a (100)-oriented orthorhombic Ag2 Au1 surface [No. 71] (slab thickness = 7.1 Å) was studied in hybrid DFT (HSE06) (remark: doubtful: it includes the strain energy of another functional's geometry), where its surface energy σ equals 0.98 J/m2.
Rubidium at the cesium position (3-fold site) in triclinic Cs4 In2 S5 [No. 2] (1 of 16 replaced) was studied in DFT (r2SCAN), where its lattice parameter a equals 7.919 angstrom, its cell length b equals 9.801 angstrom, its unit-cell edge length c equals 11.21 angstrom, its average bond length at the dopant site (3 nearest neighbors) equals 3.374 angstrom and its change in cell volume per atom equals -0.211 %.
A thin film exposing the (001) face of In1 Mg3 Pd1 (thickness t ≈ 9 Å (ordered-cell indices), Al substitution at the outermost In sites) was studied in DFT (PBEsol), where its work function φ equals 3.82 eV.
Within N12-SX, a neutral Sn interstitial in K2SnSe3 [P-1] (36-atom cell) is found to have a calculated maximum bandgap in the neighbourhood of the Fermi energy of 1.976 eV and a calculated ε(lowest unoccupied) − ε(highest occupied) of 1.976 eV.
A neutral N interstitial in YNi4Zn8 [C2/m] (26-atom cell, from the pure elements) was studied in MACE-MPA-0 (machine-learned potential), where its formation energy E_f equals 0.24 eV.
Within DFT (r2SCAN), the (001) surface of ScNb2O6 [P21/c] (11.3 Å film) is found to have an average nearest-neighbor distance of 1.929 angstrom, a z_max − z_min of the slab's atomic positions of 10.94 angstrom and a shortest interatomic contact of 1.809 angstrom.
orthorhombic Nb4 S1 Se1 [No. 74] was studied in MS-PBEl (remark: doubtful: it includes the strain energy of another functional's geometry), where its mixing energy relative to Nb2Se and Nb2S in the P4/nmm structure equals 1.658 meV per atom.
Within DFT (PBEsol), a (110)-oriented Heusler alloy TiRu2Ge surface (slab thickness = 8.5 Å) is found to have a calculated bandgap of 0.00 eV.
Within hybrid DFT (HSE06), rhombohedral As2 Au1 Cs5 [No. 166] is found to have a calculated bandgap of 1.34 eV.
A nanosheet of rhombohedral Hf1 S2 [No. 166] (thickness of 2 layers) was studied in HSE12, where its calculated bandgap equals 2.30 eV. Experiment gives bulk Hf1 S2 (phase not stated) a band gap of 1.96 eV (single crystal, 298 K, indirect, E perpendicular to c, optical transmission).
Within DFT (PBEsol), a (110)-oriented cubic Ga1 Mn1 Rh2 surface [No. 225] (slab thickness = 6.3 Å) is found to have a surface energy σ of 2.10 J/m2.
Within MACE-MPA-0+D3(BJ) (machine-learned potential), half-Heusler ZrPdGe is found to have a longitudinal wave speed c_L in a polycrystal of 5.087 km/s, a transverse elastic wave velocity in the polycrystal of 2.312 km/s and an elastic Debye temperature θ_D of 291.4 K.
Within DFT (PBEsol), a (110)-oriented ferroelectric orthorhombic ZrO2 surface (slab thickness = 7.3 Å) is found to have a calculated bandgap of 3.57 eV. Experiment gives bulk ZrO2 (phase not stated) a band gap of 5.8 eV.
Within DFT (PBEsol), triclinic Ag1 Al2 Au1 S1 Te3 [No. 1] is found to have an average distance d_avg from Au to the 4 nearest atoms of 2.665 angstrom.
a (110)-oriented cubic Ge1 Ir1 Mg1 Ru1 surface [No. 216] (slab thickness = 4.3 Å) was studied in DFT (r2SCAN), where its density of electronic states g(E) within roughly 0.2 eV on either side of the Fermi level equals 1.355 states/eV per atom.
Within r2SCAN+D3(BJ), a neutral Cd vacancy (site 3 of 4) in MgCd4S3Se2 [P1] (30-atom cell) is found to have a net spin magnetic moment per cell of 1.983 μB and a max. atomic spin moment m_s of 0.418 μB.
V2CrB6 [P6/mmm] was studied in PBEsol+DMFT, where its largest screened d-shell local moment in the paramagnetic phase equals 0.821 μB and its largest instantaneous d-shell magnetic moment equals 2.055 μB.
As substituting for Se in Zn4S2SeTe [I-4] (1 in 5) was studied in DFT (r2SCAN), where its net spin magnetic moment per cell equals 1 μB and its max. atomic spin moment m_s equals 0.271 μB.
orthorhombic Ir3 Ni3 Zr2 [No. 47] was studied in SevenNet-0 (machine-learned potential), where its incompressibility equals 201 GPa.
Within hybrid DFT (HSE06), a neutral Li-on-Sc antisite in LiScTi2O6 [R3] (40-atom cell, from the pure elements) (remark: doubtful: it includes the strain energy of another functional's geometry) is found to have a formation energy E_f of 9.22 eV.
Within DFT (PBEsol), a (110) film of La4Sc (about 8 Å thick ({100} on the underlying cubic axes), with Gd for the outermost La) is found to have a magnetization M of 4.20 μ_B/atom.
Mo substituting for Ti (site 1 of 3) in HfTi3C2N2 [P4mm] (1 in 12) was studied in DFT (r2SCAN), where its density of electronic states g(E) within roughly 0.4 eV on either side of the Fermi level equals 0.307 states/eV per atom.
Vanadium at the titanium position in orthorhombic Mg2 O4 Ti1 [No. 55] (1 of 4 replaced) was studied in hybrid DFT (HSE06) (remark: doubtful), where its calculated maximum bandgap in the neighbourhood of the Fermi energy equals 3.063 eV.
Within MACE-MPA-0 (machine-learned potential), tetragonal Co1 Zr2 [No. 140] is found to have an incompressibility of 121 GPa. When Co1 Zr2 (I4/mcm) is measured, the bulk modulus is 100 GPa (tetragonal CuAl2-type, 303 K, high-pressure synchrotron XRD).